Simulation summary

* NbMnAs (space group P-62m): PBEsol (remark: not the ground state; without LO-TO splitting) highest zone-center phonon 299 cm⁻¹
* AlPt$_{4}$Sc$_{2}$Si$_{3}$ (space group P$\bar{4}$m2), neutral silicon-on-scandium antisite defect, 40-atom cell: HSE06 density of states within about 0.4 eV of the Fermi level 0.355 states/eV per atom
* ZrPbSc$_{2}$O$_{6}$ (space group R3): rMS-RPBEl calculated widest gap near the Fermi level 3.378 eV, calculated gap between filled and empty levels 3.378 eV
* Bi$_{2}$FeF$_{8}$ (space group C2/m): PBEsol volume 14.4 Å³ per atom
* CaLaSi2 (space group Cmcm), (001) surface, 13.1 Å film: PBEsol work function 3.78 eV
* In$_{6}$NiRh$_{5}$ (space group P2/m), neutral rhodium vacancy (site 2 of 3), 24-atom cell: PBEsol density of states within about 0.4 eV of the Fermi level 0.461 states/eV per atom
* NbAgRb$_{2}$S$_{4}$(010) (space group Fddd), 13.5 Å film: r²SCAN surface energy 0.23 J/m²
* Rh2AgGa2 (space group P4/mbm), (100) surface, 3.5 Å film: r²SCAN density of states within about 0.2 eV of the Fermi level 0.405 states/eV per atom
* IrTaSi (space group Pnma), zirconium atom occupying a tantalum lattice site, 1 in 8: r²SCAN lattice constant a 6.417 Å, lattice constant b 3.802 Å, lattice constant c 7.290 Å, mean distance from the doped site to its 15 nearest neighbours 2.977 Å, change in volume per atom 1.033 %
* Mn$_{2}$ScYCSi$_{2}$ (space group Cm): PBEsol volume 14.4 Å³ per atom
* Y$_{3}$O (space group P6$_{3}$22), neutral interstitial yttrium, 24-atom cell, Y-rich: MACE-MPA-0 (machine-learned potential) formation energy 3.38 eV
* NbRh (space group P4/mmm): r²SCAN lattice constant a 2.852 Å, lattice constant c 3.845 Å, density 10.40 g/cm³, mean distance to the nearest neighbour 2.786 Å, shortest distance between two atoms 2.786 Å; vs measured: a = 2.842, c = 3.809 Å (diffraction)
* Ni3Bi2Te2 (space group C2/m), (110) surface, 11.3 Å film: HSE06 (remark: doubtful: it includes the strain energy of another functional's geometry) surface energy 0.51 J/m²
* In$_{3}$Se$_{2}$(100) (space group Fdd2), 12.1 Å film: r²SCAN ionization energy 4.64 eV
* RuW$_{8}$(110) (space group I4/mmm), 13.3 Å film: SCAN+rVV10 (remark: doubtful: it includes the strain energy of another functional's geometry) surface energy 3.87 J/m²
* TlHCl$_{2}$ (space group P2$_{1}$/m): HSE06 calculated band gap 4.40 eV
* InNa$_{3}$Sb$_{2}$ (space group P2$_{1}$/c), tin atom occupying an antimony lattice site (site 3 of 4), 1 in 16: r2SCANh (remark: doubtful) calculated widest gap near the Fermi level 0.375 eV, calculated gap between filled and empty levels 0.375 eV
* Al$_{3}$Cu$_{3}$Ni(11$\bar{2}$0) (space group R3m), 6.7 Å film: HSEsol density of states within about 0.2 eV of the Fermi level 0.313 states/eV per atom
* SnPt$_{2}$LaP(110) (space group P4/nmm), 8.9 Å film: r²SCAN density of states within about 0.2 eV of the Fermi level 0.591 states/eV per atom
* ordered W$_{0.5}$Mo$_{0.5}$SeTe (space group Cm), free-standing 2D crystal, 2 layers: rVV10 cleavage energy 0.45 J/m²
* Ni$_{3}$PdSc$_{4}$ (space group R$\bar{3}$m): LDA calculated band gap 0.00 eV
* FePd4Ni7 (space group P2/m): HSE06 density of states within about 0.4 eV of the Fermi level 0.328 states/eV per atom, spin polarisation near the Fermi level -32.71 %, largest spin moment on one atom 3.630 μB
* Sr2RuH6 (space group Fm-3m): r2SCAN+SOC formation energy -0.70 eV per atom
* ZrTiSi4 (space group Pmma), (100) surface, 7.2 Å film: r2SCAN+D3(BJ) surface energy 1.96 J/m²